Calculated properties

| crystal | symmetry | method | remark | calculated E_g [eV] | expt. |
|---|---|---|---|---|---|
| ZnPd | C2/m, #12 | r2SCAN meta-GGA | - | 0.00 | - |
| IrMo₄Ta₅ | P4/mmm, #123 | r2SCAN meta-GGA | - | 0.00 | - |
| CrRbCs₂O₄ | C2, #5 | HSE06 hybrid DFT | - | 2.39 | - |
| In₆PdGe₂ | P6̄2m, #189 | HSE06 hybrid DFT | - | 0.00 | - |
| Sc₄BaS₆ | Cmcm, #63 | r2SCAN meta-GGA | - | 0.00 | - |
| SrZrSiO5 | C2/c | HSE06 hybrid DFT | - | 6.10 | - |
| Ir₂Ca₂O₇ | Fd3̄m, #227 | HSE06 hybrid DFT | - | 0.14 | - |
| Sr2MgWO6 | Fm-3m | HSE06 hybrid DFT | - | 4.33 | Sr2MgWO6 (I4/m): optical gap = 3.6 eV (at room temperature, from the onset of optical absorption) |
| BiAu₇Sr₂ | P4̄m2, #115 | HSE06 hybrid DFT | - | 0.00 | - |
| BiY₃Te₂ | Immm, #71 | HSE06 hybrid DFT | - | 0.00 | - |
| C₁₅H₁₄O₆ | P2₁, #4 | HSE06 hybrid DFT | - | 4.82 | - |
| Ir₂La₃ | R3̄, #148 | r2SCAN meta-GGA | - | 0.00 | - |
| SnZn₂As₃ | Cc, #9 | HSE06 hybrid DFT | - | 0.00 | - |
| Co₄SrSi₆ | I4̄2m, #121 | r2SCAN meta-GGA | - | 0.00 | - |
| Ru₂NbTaLi₂Ge₂ | P4̄m2, #115 | HSE06 hybrid DFT | - | 1.03 | - |
| LaErO3 | Pnma | HSE06 hybrid DFT | 4f levels left out | 6.40 | - |
| CoGd₄I₅ | P1̄, #2 | HSE06 hybrid DFT | - | 0.31 | - |
| V₄Nb₃TaO₂₀ | Pm, #6 | HSE06 hybrid DFT | - | 3.33 | - |
| Ga₄ZnPt₃Y₂ | P4̄m2, #115 | r2SCAN meta-GGA | - | 0.00 | - |
| PbInI2Cl | Cmcm | HSE06 hybrid DFT | - | 2.74 | - |
| Y4Sc2Zn3C3 | C2/c | r2SCAN meta-GGA | - | 0.00 | - |
| elpasolite-type N₂H₈NaInF₆ | - | HSE06 hybrid DFT | - | 7.58 | - |
| ZnYKBr₆ | P3̄1c, #163 | HSE06 hybrid DFT | - | 4.76 | - |
| CaLi₂GeBr₆ | C2/c, #15 | HSE06 hybrid DFT | - | 4.44 | - |